Measurements on unstrained TiIr3 (Pm-3m) find a volume of 14.36 Å³/atom (diffraction). HSE06 gives L12 TiIr3 (Pm-3m) ((001) in-plane biaxial strain of -1%) a volume of 14 Å³ per atom. In the lab, unstrained BiVO4 (Pbcn) shows a volume of 13.46 Å³/atom (diffraction). r²SCAN gives tetragonal scheelite BVO (-1% [001] uniaxial strain) a volume of 13 Å³ per atom. LDA predicts that RbGaBiH (P3m1) has a volume of 26 Å³ per atom. LDA gives BiSAt (P2_1/m) a volume of 34 Å³ per atom. r2SCAN+SOC gives In2AlNAs2 (I-4m2) a volume of 22 Å³ per atom. MACE-MPA-0 (machine-learned potential) gives CdCuO2 (I-42d) a volume of 14 Å³ per atom. TPSS predicts that ordered Al0.8Ga0.2 (I4/m) has a volume of 16 Å³ per atom. MACE-MPA-0 (machine-learned potential) predicts that BaLu2Se3 (P-3m1) has a volume of 27 Å³ per atom. HSE06 gives Sc6CuAuIn4 (I4/mmm) a volume of 21 Å³ per atom. PET-OMAD-S (machine-learned potential) gives LaZnSi (P4/nmm) a volume of 22 Å³ per atom. LDA gives AgIBr6 (Fm-3m) a volume of 39 Å³ per atom. PBEsol predicts that Sn6Si3Ge (R3m) (at 6 GPa) has a volume of 26 Å³ per atom.